## LiScZrCoCu2Al3 [Pm]
DFT (PBEsol) results
calculated band-gap energy: 0.00 eV

## Hf2RuZn [P4/mmm]
HSEsol results
calculated band-gap energy: 0.00 eV

## Cd5Sn3S8 [Pmm2]
DFT (PBEsol) results
calculated band-gap energy: 0.00 eV

## Y2ZnAl [Fm-3m], (110) surface, 10.0 Å film
vdW-DF-C09 results
calculated band-gap energy: 0.00 eV

## cubic CaZrF6 [Fm-3m], (001) surface, 12.8 Å film
HSE06 hybrid DFT results
calculated band-gap energy: 8.86 eV

## ordered ZrS0.5Se0.5Te [Pm], 2D slab, number of layers: 4
rVV10 results
calculated band-gap energy: 0.00 eV

## Pu4BiSb3 [Pm-3m]
PBEsol+SOC results
calculated band-gap energy: 0.00 eV

## SrLa2Cu6 [P6/mmm]
HSE06 hybrid DFT results
calculated band-gap energy: 0.00 eV

## Mg2Pd3Sn(11-20) [P-3m1], 11.3 Å thick film
AM05 results
calculated band-gap energy: 0.00 eV

## SiN2(001) [Pa-3], 11.1 Å thick film
HSEsol results
calculated band-gap energy: 4.77 eV

## Ir4Pt5(110) [I4/mmm], 11.7 Å thick film
v2-sregTM results
calculated band-gap energy: 0.00 eV

## MnAu6Ag2(001) [C2/m], 16.4 Å thick film
DFT (PBEsol) results
calculated band-gap energy: 0.00 eV

## CaLa2Te3 [P-3m1]
DFT (PBEsol) results
calculated band-gap energy: 0.00 eV

## Cs2PdS2(010) [Immm], 18.4 Å thick film
optB86b-vdW results
calculated band-gap energy: 0.64 eV

## RhCoCu2Al6 [P3m1], (11-20) surface, 4.1 Å film
HSE03 results
calculated band-gap energy: 0.00 eV

## pyrite-type MgO2
HISS results
calculated band-gap energy: 7.79 eV
observed: MgO2 (Pa-3): optical gap 4.41 eV (nanostructure, UV-Vis absorption)

## Ti2RuCoSi2(010) [Pmn2_1], 12.2 Å thick film
HSE06 hybrid DFT results
calculated band-gap energy: 0.00 eV

## Ni4Si(110) [I4/m], 11.5 Å thick film
HSE06 hybrid DFT results
calculated band-gap energy: 0.00 eV

## Ba2Sr3Pd(010) [Immm], 11.9 Å thick film
HSE06 hybrid DFT results
calculated band-gap energy: 0.00 eV

## B20 CoGe [P213]
HSE06 hybrid DFT results
calculated band-gap energy: 0.00 eV
observed: band gap 0 eV (metallic, no gap)

## SnSbO2Cl [Cmcm]
DFT (PBEsol) results
calculated band-gap energy: 1.38 eV

## Li3BrI2(010) [Imm2], 13.1 Å thick film
r2SCAN+rVV10 results
calculated band-gap energy: 4.94 eV

## Nb2MoGa2(100) [P4/mbm], 10.1 Å thick film
r2SCAN+SOC results
calculated band-gap energy: 0.00 eV

## BaNb2O6 [Pbam]
DFT (PBEsol) results
calculated band-gap energy: 2.62 eV
observed: BaNb2O6 (C2221): band gap 3.84 eV (powder, diffuse reflectance)